According to PET-OMat-S (machine-learned potential), Na5Sb5P6H2 in Cm, no. 8 (remark: without LO-TO splitting) has a highest zone-center phonon of 1587 cm-1. At the GGA-PBEsol level, BaS in Fm-3m, no. 225 (on the lattice of PbS) (remark: without LO-TO splitting) shows a highest zone-center phonon of 219 cm-1. In the lab, unstrained BaS (NaCl type, Fm-3m) shows a zone-centre TO phonon of 158 cm⁻¹. According to MACE-MPA-0 (machine-learned potential), Zn3Ga2O6 in R3m, no. 160 (remark: without LO-TO splitting) has a highest zone-center phonon of 614 cm-1. According to GGA-PBEsol, Cs2SnI6 double perovskite (-3% biaxial strain in the (001) plane, other dimensions held) (remark: without LO-TO splitting) has a highest zone-center phonon of 164 cm-1. According to DFT-LDA, a sheet of WSSe (+1.6% biaxial strain in its plane) (remark: without LO-TO splitting) has a highest zone-center phonon of 418 cm-1. At the GGA-PBEsol level, LaAlP2 in P3m1, no. 156 (remark: without LO-TO splitting) shows a highest zone-center phonon of 407 cm-1. At the r2SCAN meta-GGA level, 4H-Ge in P63/mmc (-2% biaxial strain in the (0001) plane) (remark: without LO-TO splitting) shows a highest zone-center phonon of 313 cm-1. As measured, unstrained Ge (diamond, Fd-3m) has a highest zone-centre phonon of 300.6 cm⁻¹ (Raman). According to GGA-PBE, KSbN2O8 in R-3, no. 148 (remark: without LO-TO splitting) has a highest zone-center phonon of 1331 cm-1. At the GGA-PBEsol level, InGaP2 in P-4m2, no. 115 (on the lattice of InGaAs2) (remark: without LO-TO splitting) shows a highest zone-center phonon of 292 cm-1. When unstrained InGaP2 (alloy, F-43m) is measured, the highest zone-centre phonon is 372 cm⁻¹ (infrared transmission). At the PET-MAD-S 1.6 (machine-learned potential) level, SiGe in P-3m1, no. 164 (remark: without LO-TO splitting) shows a highest zone-center phonon of 484 cm-1. Experiment gives Si0.5Ge0.5 (diamond-type random alloy, Fd-3m) a highest zone-centre phonon of 490 cm⁻¹ (film, 300 K, Raman scattering). According to PET-OMat-S (machine-learned potential), ScCd in Pm-3m, no. 221 (on the lattice of AuCd) (remark: without LO-TO splitting) has a highest zone-center phonon of 210 cm-1. At the PET-MAD-S 1.6 (machine-learned potential) level, Sn5Si7 in Cm, no. 8 (remark: without LO-TO splitting) shows a highest zone-center phonon of 465 cm-1. At the GGA-PBE level, CaSiO3 in R-3c, no. 167 (remark: without LO-TO splitting) shows a highest zone-center phonon of 858 cm-1. According to PET-OMat-S (machine-learned potential), Ge5Si in P3m1, no. 156 (at 0.5 GPa) (remark: without LO-TO splitting) has a highest zone-center phonon of 382 cm-1. At the GGA-PBEsol level, Sn5C3 in P-43m, no. 215 (remark: without LO-TO splitting) shows a highest zone-center phonon of 475 cm-1. According to GGA-PBEsol, wurtzite InP in P63mc (remark: without LO-TO splitting) has a highest zone-center phonon of 327 cm-1. In experiments on InP (zinc blende, F-43m), the highest zone-centre phonon is 305 cm⁻¹ (single crystal, 300 K, Raman scattering). According to GGA-PBE, a sheet of ZrS2 (on the lattice of SnS2) (remark: without LO-TO splitting) has a highest zone-center phonon of 330 cm-1. At the PET-OMat-S (machine-learned potential) level, HgGeSeTe in P4/mmm, no. 123 (remark: without LO-TO splitting) shows a highest zone-center phonon of 118 cm-1. At the r2SCAN+rVV10 level, InGaO3 in R-3, no. 148 (remark: without LO-TO splitting) shows a highest zone-center phonon of 667 cm-1. At the EDIP (force field) level, 2H-SiC in P63mc (-1% uniaxial strain along [11-20]) (remark: without LO-TO splitting) shows a highest zone-center phonon of 1099 cm-1. Measurements on unstrained SiC (3-layer polytype, F-43m) find a highest zone-centre phonon of 795 cm⁻¹ (Raman). At the SevenNet-l3i5+D3(BJ) (machine-learned potential) level, epsilon-InSe (remark: without LO-TO splitting) shows a highest zone-center phonon of 213 cm-1. Measurements on InSe (P-6m2) find a highest zone-centre phonon of 226 cm⁻¹ (Raman scattering). At the GGA-PBEsol level, heazlewoodite-type Ni3Se2 (-1.5% biaxial strain in the (0001) plane) (remark: without LO-TO splitting) shows a highest zone-center phonon of 301 cm-1. At the SevenNet-l3i5 (machine-learned potential) level, InNa7O4 in Cmmm, no. 65 (remark: without LO-TO splitting) shows a highest zone-center phonon of 329 cm-1. According to SevenNet-0 (machine-learned potential), VCr2MoN4 in Pmm2, no. 25 (remark: without LO-TO splitting) has a highest zone-center phonon of 661 cm-1. According to r2SCAN meta-GGA, NiHg4 in Im-3m, no. 229 (at 6 GPa) (remark: without LO-TO splitting) has a highest zone-center phonon of 246 cm-1. At the GGA-PBEsol level, anatase-type SnO2 in I41/amd, no. 141 (remark: without LO-TO splitting) shows a highest zone-center phonon of 724 cm-1. When SnO2 (rutile, P42/mnm) is measured, the highest zone-centre phonon is 777 cm⁻¹ (single crystal, B2g mode). According to GGA-PBE, Al2S3 in R-3, no. 148 (remark: without LO-TO splitting) has a highest zone-center phonon of 443 cm-1. According to PET-OMat-S (machine-learned potential), SnBi in Fm-3m, no. 225 (remark: without LO-TO splitting) has a highest zone-center phonon of 67 cm-1. According to MACE-MPA-0 (machine-learned potential), CuAl2B6 in C2/m (remark: without LO-TO splitting) has a highest zone-center phonon of 622 cm-1. At the SevenNet-0 (machine-learned potential) level, Li2BiNbO6 in R3, no. 146 (remark: without LO-TO splitting) shows a highest zone-center phonon of 708 cm-1. At the MACE-MPA-0 (machine-learned potential) level, In3Al3N2P4 in P3m1, no. 156 (remark: without LO-TO splitting) shows a highest zone-center phonon of 643 cm-1. At the rigid-ion Morse (force field) level, Ba2ZrSnO6 in P4/mmm, no. 123 (remark: without LO-TO splitting) shows a highest zone-center phonon of 839 cm-1.